alpha-MoB2 (P6/mmm) was studied in r²SCAN, where its cell volume per atom equals 8.7 A^3/atom. As measured, MoB2 (P6/mmm) has a volume of 8.14 Å³/atom (diffraction).

FeV2H6 (I4/mmm, tetragonal) was studied in r²SCAN, where its cell volume per atom equals 6.4 A^3/atom.

Within r2SCAN+U, FeGaAlRhO6 (P3m1) is found to have a largest site-resolved magnetic moment of 3.66 μ_B, a saturation magnetic polarisation Js of 0.00 T and a lowest energy among non-FM spin configurations, referenced to FM of -308 meV per magnetic atom.

V11Mn8Al5 (P4/mmm) was studied in r²SCAN, where its shear modulus G equals 80 GPa and its E-modulus equals 193 GPa.

VZn2 (P6/mmm) was studied in r2SCAN+D4, where its cell volume per atom equals 14.2 A^3/atom.

Within r2SCAN+rVV10, GeSe2 (Ibam) is found to have a ΔEf of -0.26 eV atom⁻¹. Experimentally, GeSe2 (P21/c) has a formation enthalpy of -102 kJ/mol (by combustion calorimetry in fluorine).

Within r2SCAN+rVV10, the ordered Mg0.5Hg0.5Se(100) surface (I-42d, tetragonal) is found to have a γ_surf of 0.49 J m-2.

MoO2F2 (P6_3, hexagonal) was studied in r2SCAN+rVV10, where its bulk modulus equals 15 GPa.

TaFeBaO5 (P-1, triclinic) was studied in r2SCAN+U, where its density ρ equals 6.90 g cm⁻³.

Within r2SCAN+U, tetragonal Cr2NiO4 is found to have a density ρ of 5.21 g cm⁻³ and an energy above the convex hull of competing phases of 23 meV per atom. In the lab, Cr2NiO4 (spinel, Fd-3m) shows a density of 5.27 g/cm³.

Within r²SCAN, CuCo2Fe2Y (Amm2, orthorhombic) is found to have a ΔEf of -0.04 eV atom⁻¹.

SrRbBr3 (Pnma, orthorhombic) was studied in r²SCAN, where its ΔEf equals -2.26 eV atom⁻¹.

Within r²SCAN, Al3Co4Fe (P4/mmm, tetragonal) is found to have a bulk modulus of 192 GPa.

MnGeTeO6 (P-31c, trigonal) was studied in r2SCAN+U+rVV10, where its largest site-resolved magnetic moment equals 4.33 μ_B, its saturation magnetic polarisation Js equals 0.00 T and its lowest energy among non-FM spin configurations, referenced to FM equals -5 meV per magnetic atom.

Within r²SCAN, TiCo2Zn (Fm-3m) (no spin) is found to have a ΔEf of -0.27 eV atom⁻¹.

TlMnAs (P4/nmm, tetragonal) was studied in r²SCAN, where its largest site-resolved magnetic moment equals 3.89 μ_B, its saturation magnetic polarisation Js equals 0.00 T, its magnitude of the spin polarisation of the Fermi-level density of states equals 0.00 % and its lowest energy among non-FM spin configurations, referenced to FM equals -358.9 meV per magnetic atom.